Simulation summary

When a sheet of Sn3Se5S (+2% biaxial strain in its plane) is calculated with GGA-PBE, the directional harmonic mean hole mass ⟨1/mh*⟩⁻¹ is 0.452 mₑ, the strain-induced change in total energy is 7.141 meV/atom and the average in-plane stress (tensile positive) is 1.375 N/m. We ran mBJ on C6Cs2IrLiN6 (space group Fm-3m) ((001) plane strained biaxially by +3.6%, remaining dimensions unchanged) (remark: doubtful) and found that its directional harmonic mean hole mass ⟨1/mh*⟩⁻¹ is 2.734 mₑ. We ran DFT-LDA on Al2CoPt (space group P3m1) and found that its computed energy band gap is 0.00 eV. When CrF3NaO (space group P2_1) is calculated with PBE+U, the net magnetization is 0.33 Bohr magnetons per atom. When Cd5S3Se2 (space group R3m) is calculated with mBJ, the directional harmonic mean hole mass ⟨1/mh*⟩⁻¹ is 0.505 mₑ. When In2GaYN4 (space group Pm) (+2% uniaxial strain along [001]) is calculated with HSE06@PBE, the computed min. direct gap is 1.567 eV. We ran GGA-PBE on GeO4Si (space group P6_3) and found that its directional harmonic mean hole mass ⟨1/mh*⟩⁻¹ is 2.183 mₑ. When Zr3N4 (space group Fd-3m) is calculated with MACE-MPA-0 (machine-learned potential), the volume per atom is 13.8 Å^3/atom. As measured, Zr3N4 (I-43d) has a volume of 10.94 Å³/atom (diffraction).